At the PBEsol level, α-cristobalite SiO₂ shows a theoretical minimum direct band gap of 5.511 eV. In the lab, SiO2 (P42/mnm) shows an optical gap of 8.75 eV (single crystal, 290 K, optical absorption threshold).

At the PBE level, hexagonal diamond (C) (biaxially strained by +1% in the (0001) plane) shows an average electron effective mass of 0.39 mₑ. Experiment gives unstrained C (diamond, Fd-3m) an electron mass of 0.386 m_e (single crystal, conductivity, time-resolved cyclotron resonance).

According to r2SCAN, TaNb7C4N4 in C2 (+2.4% biaxial strain in the (001) plane) has an average volume per atom of 11.5 Å3/atom.

According to PBE, TiZrO₄ in P4̄m2 has a theoretical minimum direct band gap of 2.460 eV. In the lab, TiZrO4 (alloy, Pbcn) shows a band gap of 3.65 eV (diffuse reflectance at room temperature).

According to PBEsol, AlBN₂ in Cm (+4.5% [010] uniaxial strain, lateral dimensions fixed) has a strain energy of 35.48 meV per atom and a uniaxial stress σ (positive in tension) of 28.00 GPa.

At the r2SCAN level, CsAg₃O₂ in P3̄m1 shows an average electron effective mass of 1.16 mₑ.

According to r2SCAN, Sr₂ScNbO₆ in I4/m has an average volume per atom of 13.2 Å3/atom.

According to PBEsol, LaNbC2 in R-3m (on the lattice of YNbC2) has an average nearest-neighbor distance of 2.273 Å and an average La-site bond length (6 nearest neighbors) of 2.521 Å.

At the optB88-vdW level, PtNiTe₂ in R3m (biaxially strained by +0.75% in the (0001) plane) shows a density of states N(E) averaged over approximately E_F ± 0.2 eV of 0.550 states/eV per atom, an avg. Fermi velocity v_F of 6.397 10⁵ m/s, a strain energy of 1.101 meV per atom and a ⟨σ_∥⟩ (tension positive) of 1.080 GPa.

According to GW (G0W0 from PBE), RbN₃ in P4/mmm has a theoretical minimum direct band gap of 6.726 eV.

According to GFN1-xTB (tight binding), Al₂PAs in R3m (biaxially strained by -1% in the (0001) plane) has a strain energy of 2.035 meV per atom and a ⟨σ_∥⟩ (tension positive) of -1.545 GPa.

According to WC, TaCo₂Al in P4/mmm (remark: doubtful: it includes the strain energy of another functional's geometry) has a ΔH_f of -0.40 eV atom⁻¹.

According to PBE, Zr3GeO8 in I-42m (-1% uniaxial strain along [110]) has an average volume per atom of 11.2 Å3/atom. Experimentally, unstrained Zr3GeO8 (I-42m) has a volume of 10.91 Å³/atom (diffraction).

According to MACE-MPA-0+D3(BJ) (machine-learned potential), LiAgCl2 in P4/mmm has an incompressibility of 40 GPa.

According to RPBE, AlGaCO in R3m (remark: without LO-TO splitting) has a highest Γ-point phonon frequency of 677 cm⁻¹.

According to PET-MAD-S 1.6 (machine-learned potential), HfMoN₂ in P6̄m2 has a lowest q = 0 optical phonon frequency ν_opt (minus sign if imaginary) of 131.6 cm⁻¹.